PET-OMat-S (machine-learned potential) run on Ti2Zn3Rh3 (space group R-3m, rhombohedral), superlattice period 1 + 1 finished: K0 = 166 GPa
SevenNet-l3i5 (machine-learned potential) run on LaYTa2O8 (space group Cm), 1 + 1 superlattice finished: K0 = 109 GPa
PET-MAD-S 1.6 (machine-learned potential) run on NbMoAs2 (space group C2), 3 + 3 superlattice finished: K0 = 161 GPa
PET-MAD-S 1.6 (machine-learned potential) run on Y3GaN (space group Pm-3m) finished: K0 = 94 GPa
GGA-PBEsol run on V2Rh (space group C2/m, monoclinic) finished: K0 = 231 GPa
MACE-MPA-0 (machine-learned potential) run on CrCoGa (space group I4mm, tetragonal) finished: K0 = 126 GPa
SevenNet-0+D3(BJ) (machine-learned potential) run on ordered SrAgBiSe1.5S1.5 (space group P-1, triclinic), superlattice period 2 + 2 finished: K0 = 45 GPa
GGA-PBEsol run on ordered MnCo2Si0.5Ge0.5 (space group P4/mmm, tetragonal), superlattice period 1 + 1 finished: K0 = 236 GPa
PET-OMat-S (machine-learned potential) run on FeCoC (space group P2/m, monoclinic), superlattice period 1 + 1 finished: K0 = 231 GPa
MACE-MPA-0 (machine-learned potential) run on AgInSeS (space group Pm, monoclinic), superlattice period 1 + 1 finished: K0 = 40 GPa
MACE-MPA-0 (machine-learned potential) run on TiCu5 (space group Cmmm, orthorhombic) finished: K0 = 128 GPa
BEEF-vdW run on TiNbAl2 (space group P4/mmm, tetragonal), superlattice period 2 + 2 finished: K0 = 130 GPa
MACE-MPA-0 (machine-learned potential) run on Sr3Ca3Sn2O (space group P-3m1, trigonal), superlattice period 2 + 2 finished: K0 = 32 GPa
GFN1-xTB (tight binding) run on Al2AsP (space group P-3m1), 2 + 2 superlattice finished: K0 = 84 GPa
GGA-PBEsol run on Y2NiRh (space group Pmmn), 2 + 2 superlattice finished: K0 = 90 GPa
GGA-PBEsol run on InGaBiAs (space group P-4m2, tetragonal), superlattice period 2 + 2 finished: K0 = 48 GPa
SevenNet-l3i5 (machine-learned potential) run on MgCdSc4O2 (space group R-3m), 1 + 1 superlattice finished: K0 = 122 GPa
GGA-PBEsol run on purple plague (AuAl2) (space group Fm-3m, cubic) finished: K0 = 115 GPa
HISS run on wurtzite ZnS (space group P63mc) finished: K0 = 81 GPa; vs lab value: bulk modulus = 76.4 GPa (single crystal)
EAM (force field) run on Ta2CoAgCu4 (space group Pmm2), 1 + 1 superlattice (remark: doubtful: it relaxed to a cell whose proportions differ from the given one's by over 8%) finished: K0 = 142 GPa
SevenNet-0 (machine-learned potential) run on Fe6RuIr (space group P-6m2), 1 + 1 superlattice finished: K0 = 151 GPa
GGA-PBEsol run on Cs2CaMgSb2 (space group P-4m2, tetragonal) finished: K0 = 19 GPa
PET-OMat-S (machine-learned potential) run on Hf3Ti3Au2 (space group Pmmm), 1 + 1 superlattice finished: K0 = 118 GPa
PET-OMat-S (machine-learned potential) run on Rb2Pt3Se2S2 (space group Fmm2, orthorhombic), superlattice period 1 + 1 finished: K0 = 19 GPa